Simulation summary

With PBEsol, we obtain for SrCaNi2Sn2Ge4 in Amm2 (1 + 1 superlattice) a volume of 20.1 Å³ per atom.
As measured, AuIn2 (Fm-3m) has a formation enthalpy of -18 kcal/mol, or -0.26 eV/atom (298.15 K). Calculations on AuIn2 in No. 140 with PET-MAD-S 1.6 (machine-learned potential) yield a formation enthalpy of -0.16 eV per atom.
With r2SCAN, we obtain for Pd2AgHg in P4/mmm a volume of 16.8 Å³ per atom.
Calculations on Co3Ge2RuSi2Y2 in No. 25 (superlattice with a 1 + 1 repeat) with PBEsol yield a crystallographic density Dx of 7.134 g/cm3, a mean nearest-neighbour distance of 2.447 Å, a unit cell dimension a of 3.941 Å, a cell parameter along the b axis of 3.957 Å, a c of 9.810 Å and an average distance between Ge and its 5 nearest neighbours of 2.379 Å.
Calculations on Pd2S in No. 194 with PBEsol yield a mean density of states in a window of roughly ±0.4 eV centred on EF of 0.562 states/eV per atom, an isotropic shear modulus μ (Hill approximation) of 34.79 GPa, an E_VRH of 97.20 GPa, a second-order elastic constant C11 of 175.9 GPa, a second-order elastic constant C12 of 142.0 GPa and a second-order elastic constant C13 of 139.7 GPa.
Calculations on NbO4Ru in No. 65 (superlattice with a 1 + 1 repeat) with SCAN+rVV10 yield a mean density of states in a window of roughly ±0.4 eV centred on EF of 0.626 states/eV per atom.
Calculations on Mg2SSe3Zn2 in No. 42 (superlattice with a 1 + 1 repeat) with HSE06 yield a crystallographic density Dx of 3.914 g/cm3, a mean nearest-neighbour distance of 2.435 Å, a unit cell dimension a of 8.105 Å, a cell parameter along the b axis of 8.140 Å, a c of 11.53 Å and an average distance between Zn and its 4 nearest neighbours of 2.455 Å.
With SG4, we obtain for Mo2W2Ir2PtAg in Pm (2 + 2 superlattice) a volume of 14.9 Å³ per atom.
With PBEsol, we obtain for CrTi5 in No. 189 a mean density of states in a window of roughly ±0.4 eV centred on EF of 1.423 states/eV per atom, a spin polarization P close to the Fermi level of 12.45 % and a largest local magnetic moment (spin contribution) of 1.573 Bohr magnetons.
Calculations on Ga4LaPt4Y in No. 99 (superlattice with a 1 + 1 repeat) with r2SCAN yield a volume of 18.8 Å³ per atom.
When Pt3Sn (Pm-3m) is measured, the volume is 16.00 Å³/atom (diffraction). Calculations on L12 Pt3Sn with PBEsol yield a volume of 16.1 Å³ per atom.
Calculations on quaternary Heusler CoFeGaMn (superlattice with a 1 + 1 repeat) with PET-OMat-S (machine-learned potential) yield a formation enthalpy of -0.14 eV per atom.